* ZrPt6Zn5 (space group C2/m): DFT-r2SCAN lattice constant a 4.076 Å, lattice constant b 12.12 Å, lattice constant c 7.227 Å
* AlIn6PSb6 (space group P1, No. 1), neutral Sb monovacancy (site 6 of 6), 28-atom cell, chemical potentials of the pure elements: DFT (LDA) (remark: doubtful: it includes the strain energy of another functional's geometry) formation energy 2.7 eV
* LiReO3 (space group R3c): r2SCAN+rVV10 computed band gap 0.0 eV
* SrI2 (space group R-3m), sheet, 2 layers: r2SCAN+D4 mean electron effective mass 0.59 m_e
* perovskite VYO3 (space group Pnma, No. 62), Se on the O site (5-fold site), sublattice concentration 1/24: DFT-PBEsol density of states within about 0.4 eV of the Fermi level 0.462 states/eV per atom, spin polarisation near the Fermi level 96.57 %, net spin moment of the cell 16 μB, largest spin moment on one atom 1.579 μB
* CePd2Si2, (100) film, about 8 Å thick, with Ca for the outermost Ce: DFT-PBEsol work function 4.1 eV
* FeB-type TiSi: DFT (LDA) density of states within about 0.2 eV of the Fermi level 0.317 states/eV per atom
* intermetallic Ti5Sn3 (space group P63/mcm, No. 193), Bi on the Sn site, sublattice concentration 1/12: DFT-r2SCAN lattice constant a 8.056 Å, lattice constant c 5.435 Å, mean distance from the doped site to its 11 nearest neighbours 2.964 Å, change in volume per atom 0.554 %
* intermetallic ZrTiSn (space group I4/mmm, No. 139): DFT-r2SCAN (remark: doubtful) bulk modulus 112 GPa
* iron cobalt boride (FeCo3B2) (space group Fmm2, No. 42): DFT-r2SCAN volume 9 Å³/atom
* strontium palladium nickel arsenide (Sr2PdNiAs4) (space group Pm, No. 6): PBEsol+DMFT largest lasting moment of a d shell in the paramagnet 0.067 μB, largest instantaneous moment of a d shell 0.992 μB, mass enhancement of the quasiparticles 1.127
* AlSeAt (space group C2/m), neutral Al-on-Se antisite, 36-atom cell: DD-PBE0 net spin moment of the cell 1 μB, largest spin moment on one atom 0.117 μB
* calcium nickel oxide (CaNi4O8) (space group R-3m, No. 166): BEEF-vdW (remark: doubtful: the moment doesn't fit the electron count, so bands are partly filled on this k-mesh) largest spin moment on one atom 1.450 μB
* Hf2SnSSe5 (space group Cm), sheet, 1 layer: r2SCAN+D3(BJ) formation energy -1.1 eV/atom
* scandium gold oxide (ScAu3O6) (space group P-1, No. 2), Pb on the Au site (site 2 of 3), x_Pb = 11.1%: DFT-HSE06 computed widest gap near the Fermi level 1.048 eV, computed gap between filled and empty levels 0.000 eV
* Ga2HgPo4(101) slab (space group I-42m, No. 121), 11.0 Å thick: HISS+SOC computed smallest direct gap 0.748 eV
* MgGeN2(110) slab (space group I-42d, No. 122), 5.0 Å thick: DFT-HSE06 computed smallest direct gap 2.783 eV; vs experimental value: MgGeN2 (Pna21): band gap 4.28 eV (film, optical transmittance)
* rubidium silver bismuth chloride (Rb2AgBiCl6) (space group I4/m, No. 87), S on the Cl site (4-fold site), sublattice concentration 1/18: DFT-PBEsol substitution energy 2.2 eV
* SrMgAu5 (space group I-4m2), (100) surface, 10.7 Å film: rev-vdW-DF2 (remark: doubtful: it includes the strain energy of another functional's geometry) surface energy 1.1 J/m2
* stannite Cu2CdSiTe4 (space group I-42m), Sb substituting for Cu, 1 in 8: DFT-r2SCAN lattice constant a 6.187 Å, lattice constant c 12.01 Å, mean distance from the doped site to its 4 nearest neighbours 2.968 Å, change in volume per atom 2.597 %
* In6As5Sb (space group C2, No. 5), Hg on the In site (next to 4 As), sublattice concentration 1/24: DFT-PBEsol computed gap between filled and empty levels 0.000 eV
* intermetallic NbW4Mo5 (space group P4/mmm, No. 123), neutral Mo-on-Nb antisite defect, 40 atoms per supercell: vdW-DF2 density of states within about 0.4 eV of the Fermi level 0.550 states/eV per atom
* titanium platinum nickel germanide (Ti4Pt3NiGe4) (space group Amm2, No. 38), neutral Ge monovacancy (next to 1 Ni, 3 Pt and 6 Ti), 24 atoms per supercell: EV93 (remark: doubtful) net spin moment of the cell 0.281 μB, largest spin moment on one atom 0.064 μB
* intermetallic HoCoIn5 (space group P4/mmm, No. 123), Ni on the Co site, sublattice concentration 1/4: DFT-PBEsol spin polarisation near the Fermi level -60.52 %, net spin moment of the cell 13.74 μB, largest spin moment on one atom 3.527 μB
* cesium palladium antimonide (Cs2PdSb2) (space group C2/c, No. 15), Au on the Pd site, sublattice concentration 1/6: TM (remark: doubtful: the moment doesn't fit the electron count, so bands are partly filled on this k-mesh) net spin moment of the cell 0.749 μB, largest spin moment on one atom 0.041 μB
* intermetallic MnFe2Ni(11-20) slab (space group P3m1, No. 156), 4.9 Å thick: MACE-MPA-0 (machine-learned potential) surface energy 2.4 J/m2
* niobium sulfide (Nb3S4) (space group P63/m, No. 176), Ir on the Nb site, sublattice concentration 1/12: vdW-DF2 density of states within about 0.4 eV of the Fermi level 0.428 states/eV per atom
* Ag2FeSnSe2S2 (space group Pc): DFT-r2SCAN (remark: not the ground state) net magnetic moment 0.5 μB/atom
* SnSi5N8 (space group Pm, No. 6): MS2 hole mass (harmonic mean over directions) 1.312 m_e, energy of mixing from Si3N4 and Sn3N4 in the P63/m structure 98.67 meV/atom
* AlGa2N2As(100) slab (space group Imm2, No. 44), 5.1 Å thick: MACE-MPA-0 (machine-learned potential) surface energy 0.9 J/m2
* AlSr2GeP(010) slab (space group P21/m, No. 11), 8.5 Å thick: HISS electron affinity 2.4 eV
* GaIn2P2Sb (space group I-4m2, No. 119), Cd on the In site, sublattice concentration 1/10: DFT-r2SCAN substitution energy 0.5 eV